DFT results

PBEsol run on potassium thallium copper telluride (K₃Tl₅Cu₁₂Te₁₆) (P4/mmm, #123) finished: volume = 25.9 Å³ per atom
r²SCAN run on thallium bismuth molybdenum oxide (TlBiMo₂O₈) (I222, #23) finished: volume = 16.8 Å³ per atom
r²SCAN run on Zr₃IrPt₂Ga₃ intermetallic (P-62m, #189) finished: volume = 17.5 Å³ per atom
r²SCAN run on elpasolite Cs₂NaBiF₆ finished: volume = 19.2 Å³ per atom [observed: volume 19.40 Å³/atom (diffraction)]
r²SCAN run on tantalum molybdenum hydride (Ta₂MoH₂) (C2/m, #12) finished: volume = 11.3 Å³ per atom
r²SCAN run on cesium magnesium tungsten oxide (Cs₂Mg₃W₄O₁₆) (I-42d, #122) finished: volume = 19.1 Å³ per atom
r²SCAN run on Ti3W2NiSi3 (Amm2) finished: volume = 14.3 Å³ per atom
r2SCAN+rVV10 run on Ba₂BiSbBr₂ (P-4m2, #115) finished: volume = 34.2 Å³ per atom
r2SCAN+rVV10 run on Li₂Sn₅ intermetallic (P4/mbm, #127) finished: volume = 23.1 Å³ per atom [observed: volume 23.56 Å³/atom (diffraction)]
r²SCAN run on platinum indium arsenide (Pt₅InAs) (P4/mmm, #123) finished: volume = 16.4 Å³ per atom
PBE run on L12 MgAg₃ (Pm-3m, #221) finished: volume = 18.0 Å³ per atom [observed: volume 17.34 Å³/atom (diffraction)]
r²SCAN run on Na3BiO3 (I-43m) finished: volume = 15.8 Å³ per atom